Simulation summary

cubic SnI4 (P-43m) was studied in DFT (LDA), where its mean atomic volume equals 41.6 Å³ per atom. As measured, SnI4 (Pa-3) has a volume of 46.07 Å³/atom (diffraction).

Within DFT (r2SCAN), orthorhombic ordered Ba0.5Sr0.5Zr0.5Ti0.5O3 (Pmm2) is found to have a mean atomic volume of 13.6 Å³ per atom.